Computed values

According to PET-MAD-S 1.6 (machine-learned potential), zvyagintsevite (Pd3Pb) has a ΔHf of -0.32 eV/atom. Experiment gives Pd3Pb (Pm-3m) a formation enthalpy of -118.4 kJ/mol (high-temperature direct synthesis calorimetry).
At the PBEsol level, monoclinic Sc4Mn4Si3Ge [Pm] shows a ΔHf of -0.62 eV/atom.
At the PBEsol level, hexagonal ScNbN2 [P63/mmc] shows a ΔHf of -1.87 eV/atom.
At the LDA level, rhombohedral LaZrP2 [R-3m] (remark: doubtful: it includes the strain energy of another functional's geometry) shows a ΔHf of -1.50 eV/atom.
At the rSCAN level, 3R-MoSe2 (remark: doubtful: it includes the strain energy of another functional's geometry) shows a ΔHf of -0.75 eV/atom. Experiment gives MoSe2 (P63/mmc) a formation enthalpy of -234.2 kJ/mol (powder, 298.15 K, fluorine-combustion calorimetry).
According to r2SCAN, RuPt4Au [Amm2] has a ΔHf of 0.13 eV/atom.
At the r2SCAN level, orthorhombic Hf2Ti2PdCu [Cmm2] (2 + 2 superlattice) shows a ΔHf of -0.29 eV/atom.
At the MACE-MPA-0 (machine-learned potential) level, CrMoB [P4/nbm] (2 + 2 superlattice) shows a ΔHf of -0.30 eV/atom.
According to MS2, tetragonal TlAgSe [P4/nmm] has a ΔHf of -0.17 eV/atom. Experiment gives TlAgSe (Pnma) a formation enthalpy of -74.3 kJ/mol (298 K, EMF).
At the MACE-MPA-0 (machine-learned potential) level, tetragonal Rh4Cu [I4/mmm] shows a ΔHf of 0.04 eV/atom.
According to PBEsol, orthorhombic Ge2SnPbC2 [Imm2] (1 + 1 superlattice) (remark: doubtful: the cells may differ in a second way, such as a distortion that only some of them made, so their differences needn't come from the stated change) has a ΔHf of 0.80 eV/atom.
According to PBEsol, tetragonal Hg2OTe [I-42d] has a ΔHf of -0.17 eV/atom.
At the SCAN+rVV10 level, trigonal Ag4PtAu [P-3m1] (2 + 2 superlattice) (remark: doubtful: it includes the strain energy of another functional's geometry) shows a ΔHf of -0.03 eV/atom.
According to PBEsol, tetragonal SrMg2P2 [I4/mmm] has a ΔHf of -0.85 eV/atom.
According to r2SCAN, IrSn4 [Ccce] has a ΔHf of -0.16 eV/atom.
According to PBEsol, IrCo2Ni2 [P4/m] (1 + 1 superlattice) has a ΔHf of 0.03 eV/atom.
At the r²SCAN+rVV10 level, orthorhombic WVS4 [Cmm2] (remark: doubtful: it includes the strain energy of another functional's geometry) shows a ΔHf of -1.00 eV/atom.
At the HSE06 level, orthorhombic Sr2LiCuP2 [Pmm2] (2 + 2 superlattice) shows a ΔHf of -0.95 eV/atom.
At the SCAN+rVV10 level, monoclinic LaBr2I [P21/m] (remark: doubtful: it includes the strain energy of another functional's geometry) shows a ΔHf of -2.33 eV/atom.
According to RPA@r²SCAN, orthorhombic AuF2 [Immm] has a ΔHf of -0.67 eV/atom.
According to PBEsol, rhombohedral BaHgO2 [R-3m] has a ΔHf of -1.69 eV/atom.
According to r2SCAN, TiWCoAg [Pm] has a ΔHf of 0.23 eV/atom.
According to PBEsol, RbKBa2P2 [P-4m2] (1 + 1 superlattice) has a ΔHf of -0.65 eV/atom.
At the HSE06 level, RbAgCdSe2 [I-4m2] shows a ΔHf of -0.79 eV/atom.
According to r2SCAN, tetragonal Ba8PbGeP2 [P4/mmm] (1 + 1 superlattice) has a ΔHf of -0.83 eV/atom.
At the PBEsol level, monoclinic K2BiSbS2Te2 [P21/m] (2 + 2 superlattice) shows a ΔHf of -0.64 eV/atom.
At the PBEsol level, monoclinic MnZnMo2O8 [P2] (1 + 1 superlattice) shows a ΔHf of -1.88 eV/atom.
At the r2SCAN level, hexagonal Mg4NiPdAl2 [P-6m2] (1 + 1 superlattice) shows a ΔHf of -0.36 eV/atom.
At the SevenNet-0 (machine-learned potential) level, monoclinic LaYTa2O8 [P2/c] (2 + 2 superlattice) shows a ΔHf of -3.29 eV/atom.
At the r2SCAN level, CsKCAs2 [Cm] (3 + 3 superlattice) shows a ΔHf of -0.14 eV/atom.
According to PBEsol, orthorhombic Pd2AlCu [Pmmm] (3 + 3 superlattice) has a ΔHf of -0.58 eV/atom.
According to LDA, monoclinic SrAgBiSe3 [P21/m] (remark: doubtful: it includes the strain energy of another functional's geometry) has a ΔHf of -0.91 eV/atom.